Calculated properties

* PbSn2ZnS4 (space group Cm), +3% equibiaxial strain in (100): r2SCAN+SOC energy relative to the unstrained cell 6.285 meV/atom, mean in-plane stress, positive in tension 1.256 GPa
* Y4AsSbBi2 (space group P2/m): PET-MAD-S 1.6 (machine-learned potential) volume 29 Å³ per atom
* SrMn2Bi2 (space group P-3m1), lattice fixed to that of CaMn2Bi2: HSE density of states within about 0.2 eV of the Fermi level 0.051 states/eV per atom, spin polarisation near the Fermi level -42.32 %, largest spin moment on one atom 4.712 μB
* GaPO4 (space group I-4), [110] axis strained uniaxially by +0.5%: MACE-MPA-0 (machine-learned potential) volume 16 Å³ per atom [experimental value: unstrained GaPO4 (P3121): volume 12.74 Å³/atom (293 K, diffraction)]
* InAlGa2P4 (space group Amm2), lattice fixed to that of InAlGa2As4: r²SCAN calculated band gap 1.2 eV
* Rh2Sb (space group Fm-3m): OFR2 volume 18 Å³ per atom [experimental value: Rh2Sb (Pnma): volume 15.89 Å³/atom (diffraction)]
* Ti5Ru (space group Cmmm): r2SCAN+SOC volume 16 Å³ per atom
* Al3NAs2 (space group I-4m2), [110] axis strained uniaxially by -0.75%: r²SCAN mean transverse strain 0.257 %
* HfSi2C3 (space group Pmm2): MS-B86bl energy of formation -0.1 eV per atom
* CaAl3Ge (space group Cm), lattice fixed to that of CaGa3Ge: LDA density of states within about 0.2 eV of the Fermi level 0.298 states/eV per atom
* MgCd3S2Te2 (space group Pm), lattice fixed to that of MgZn3S2Te2: HISS+SOC calculated smallest direct gap 2.172 eV
* δ-AuSn (space group P63/mmc): GGA-PBEsol resistivity at 300 K 11 μΩ cm [experimental value: resistivity 10 μΩ cm (nickel arsenide structure, 298 K, approximate)]
* Nb4PdIn (space group P2/m): HSE calculated band gap 0.0 eV
* Ruddlesden–Popper Ba3Hf2S7 (space group I4/mmm): r²SCAN hole mass (harmonic mean over directions) 0.822 m_e
* CdZn2S2Te (space group Imm2): r²SCAN mean electron mass 0.14 electron masses
* Mo5Ru3 (space group Cmmm), lattice fixed to that of Ta5Ru3: HSE calculated band gap 0.0 eV
* RuPtGaAl (space group F-43m): HSE bulk modulus 223 GPa
* Sc3PdAl3Si2 (space group P-62m): MACE-MPA-0 (machine-learned potential) volume 17 Å³ per atom
* CaAl2C2 (space group P-3m1): HSE calculated smallest direct gap 2.766 eV
* ScBiAl2O6 (space group R3): GGA-PBEsol birefringence (extraordinary less ordinary index) -0.016
* Hf5GeN8 (space group R-3m): SevenNet-0 (machine-learned potential) energy of formation -1.4 eV per atom
* TaMo5 (space group P2/m): EAM (force field) (remark: without LO-TO splitting) top optical phonon 273 cm⁻¹
* Au2MgZn (space group P4/mmm), lattice fixed to that of Au2AgZn: LDA (remark: doubtful: it relaxed to a cell whose proportions differ from the given one's by over 8%; without LO-TO splitting) top optical phonon 267 cm⁻¹
* V2TiMoS8 (space group Pmm2): vdW-DF2 net moment 0.1 μB per atom
* LaIr2Ga2 (space group I4/mmm): GGA-PBEsol density of states within about 0.2 eV of the Fermi level 0.460 states/eV per atom, shear modulus (Hill average) 57.33 GPa, Young's modulus (Hill average) 150.6 GPa, elastic constant C11 202.7 GPa, elastic constant C12 106.5 GPa, elastic constant C13 100.1 GPa
* Na3InP2 (space group Ibam): GGA-PBEsol transverse speed of sound in a polycrystal 1.769 km/s, elastic Debye temperature 202.9 K
* Ag2InBS4 (space group I-4), +1% biaxial strain in the (001) plane: r²SCAN static permittivity 10
* Ba3Hf2ZrO9 (space group Cmmm): AK13 mean electron mass 0.61 electron masses
* Mg4IrCu (space group I422), pressurized to 7.5 GPa: PET-OMAD-S (machine-learned potential) volume 16 Å³ per atom
* B2 CoGa (space group Pm-3m): HISS density of states within about 0.2 eV of the Fermi level 0.246 states/eV per atom, mean Fermi velocity 4.177 10⁵ m/s
* ZrTaMoSi6 (space group P2): r²SCAN resistivity at 300 K 34 μΩ cm
* KCuTe (space group P-6m2): r²SCAN lowest optical phonon at the zone centre (negative if imaginary) 94.24 cm⁻¹, mean lattice thermal conductivity at 300 K 3.234 W/(m K), lattice thermal conductivity across the c axis at 300 K 4.247 W/(m K), lattice thermal conductivity along the c axis at 300 K 1.207 W/(m K), mean lattice thermal conductivity at 300 K with a single isotope of each element 3.274 W/(m K)